We ran PBEsol on the (110) face of InBi (indium bismuthide) (space group F-43m) (d_slab = 7.3 Å) (remark: doubtful: it includes the strain energy of another functional's geometry) and found that its surface energy is 0.35 J/m².
We ran PBE on a two-dimensional crystal of NaLiNb2Br12 (space group Pc) (layer number N = 1) and found that its ionization potential is 6.69 eV.
We ran PET-OMat-S (machine-learned potential) on NbAl (space group P-6m2) and found that its volume is 17.5 Å³ per atom.
When a two-dimensional crystal of Bi2Te3 (bismuth telluride) (space group R-3m) (2 ML) is calculated with TPSS, the ionization potential is 5.00 eV. When Bi2Te3 (R-3m) is measured, the ionisation energy is 5.3 eV (photoemission threshold).
When the (11-20) face of Sn2GeSi (space group R3m) (4.3 Å thick hydrogen-passivated film) is calculated with optB86b-vdW, the electron affinity is 3.32 eV.
We ran PBEsol on zinc on the aluminum site (Zn_Al) (site 1 of 3) in InAlPAs (space group Pmm2) (1-in-6 replacement) and found that its lattice constant a is 4.024 Å, its lattice constant b is 4.085 Å, its lattice constant c is 17.47 Å, its mean distance from the doped site to its 4 nearest neighbours is 2.390 Å and its change in volume per atom is -0.358 %.
When the (11-20) surface of ScAlN2 (space group P3m1) (5.0 Å film) is calculated with PET-OMAD-S (machine-learned potential), the surface energy is 1.65 J/m².
When cobalt on the titanium site (Co_Ti) (site 2 of 2) in Ti2NbVO8 (space group P1) (1-in-6 replacement) is calculated with r2SCAN, the net spin moment of the cell is 7 μB and the largest spin moment on one atom is 2.365 μB.
We ran PBEsol on the (11-20) face of HfSiC2 (space group R3m) (d_slab = 6.6 Å) (remark: doubtful: the cell, or its vacuum, may be too small for this result) and found that its surface energy is 1.70 J/m².
When a two-dimensional crystal of Hf2Zr2Te3Se3S2 is calculated with PBE, the theoretical band gap is 0.18 eV.
When Li (space group R-3m) is calculated with PBEsol, the theoretical band gap is 0.00 eV. Measurements on Li (phase not stated) find a band gap of 0 eV (a metal, no gap).
When CdSnSeTe (space group R3m) is calculated with PBEsol, the volume is 26.4 Å³ per atom.
When the (010) face of B33 ZrNi (d_slab = 10.0 Å) is calculated with PBE, the density of states within about 0.2 eV of the Fermi level is 0.926 states/eV per atom.
We ran r²SCAN+rVV10 on arsenic on the tellurium site (As_Te) (site 2 of 2) in Cd5S2SeTe2 (space group Cm) (1-in-6 replacement) (remark: doubtful) and found that its net spin moment of the cell is 0.354 μB and its largest spin moment on one atom is 0.072 μB.
When the (0001) face of beta-germanium nitride (space group P63/m) (d_slab = 4.6 Å) is calculated with HSE06, the theoretical smallest direct gap is 1.474 eV.
When a sheet of Sn3SSe5 (space group Cm) (1 layer) is calculated with HSE06@PBE, the theoretical smallest direct gap is 1.486 eV. In experiments on bulk Sn3SSe5 (alloy, P-3m1), the optical gap is 1.41 eV (300 K, piezoreflectance).
We ran MACE-MPA-0 (machine-learned potential) on a neutral missing gallium atom (V_Ga) (site 1 of 2) in Ga5AlN6 (space group P31m) (36-atom supercell, referenced to the pure elements) and found that its formation energy is 6.26 eV.
We ran r2SCAN on cadmium on the indium site (Cd_In) (site 2 of 3) in In3GaP3As (space group Cm) (1-in-12 replacement) and found that its substitution energy is 1.07 eV.
When P substituting for Se (site 5 of 5) in Cd4Hg2SSe5 (space group P3m1) (1 in 15) is calculated with PET-OMat-S (machine-learned potential), the substitution energy is 1.54 eV.
We ran PBEsol on Al6As3Sb2P (space group Cm) and found that its bulk modulus is 67 GPa.
We ran PBEsol on In2H2ClF3 (space group Fmmm) (remark: doubtful: the cell and its end members may not have kept one structure) and found that its energy of mixing from InHF2 and InHCl2 in the P4/mmm structure is 23.57 meV/atom.
When a two-dimensional crystal of AlGa3Te2Se2 is calculated with vdW-DF2 (remark: doubtful: it includes the strain energy of another functional's geometry), the formation energy is -0.40 eV per atom.
We ran PBEsol on cadmium on the magnesium site (Cd_Mg) in MgHfB4 (space group Pmmm) (1-in-4 replacement) and found that its density of states within about 0.4 eV of the Fermi level is 0.202 states/eV per atom.
When bismuth on the lead site (Bi_Pb) (site 1 of 3) in Pb3GeSi3C5 (space group P3m1) (1-in-9 replacement) is calculated with r²SCAN0 (remark: doubtful), the net spin moment of the cell is 0.999 μB.
When lithium on the zinc site (Li_Zn) in Cd3ZnS3Se (space group Pm) (1-in-4 replacement) is calculated with LDA, the theoretical widest gap near the Fermi level is 1.276 eV and the theoretical gap between filled and empty levels is 0.000 eV.
When Al2TaNbO8 (space group Cm) is calculated with MACE-MPA-0 (machine-learned potential), the highest zone-centre vibration of the computed cell is 959.2 cm⁻¹.
We ran PBE on In2Al2N3As (space group Pm) and found that its theoretical widest gap near the Fermi level is 0.291 eV and its theoretical gap between filled and empty levels is 0.000 eV.
We ran PBE+D3 on a sheet of Ga2TeSe (space group P3m1) (4 layers) and found that its electron affinity is 4.06 eV.
When the (010) surface of Ti3MoN2 (space group Imm2) (6.3 Å film) is calculated with PBE, the density of states within about 0.2 eV of the Fermi level is 1.033 states/eV per atom.
When a two-dimensional crystal of As2Te3 (arsenic telluride) (space group C2/m) (layer number N = 1) is calculated with LDA, the theoretical band gap is 0.68 eV. When bulk As2Te3 (C2/m) is measured, the band gap is 1.0 eV (298 K).
We ran PBE on Si2GeN4 (space group P21/m) and found that its shear modulus (Hill average) is 103.3 GPa, its Young's modulus (Hill average) is 266.9 GPa and its energy of mixing from Ge3N4 and Si3N4 in the P63/m structure is 8.689 meV/atom.
When a (11-20) film of InGaSb2 (about 9 Å thick, with As for the outermost Sb) is calculated with PBE, the ionization potential is 4.88 eV.